Calculated properties

compound  symmetry  theory  result  experimental value
monoclinic Cs4Zr3Se14  No. 15  DFT-HSE06  calculated minimum direct band gap 2.34 eV  -
tetragonal Pt3In  No. 139  DFT-r2SCAN  mean atomic volume 16 Å³ per atom  Pt3In (Pm-3m): volume 15.86 Å³/atom (diffraction)
rhombohedral KLaTi2O6  No. 146  DFT-HSE06  calculated minimum direct band gap 3.83 eV  -
monoclinic potassium metaniobate (KNbO3)  No. 12  DFT-r2SCAN  calculated Eg 3.5 eV  -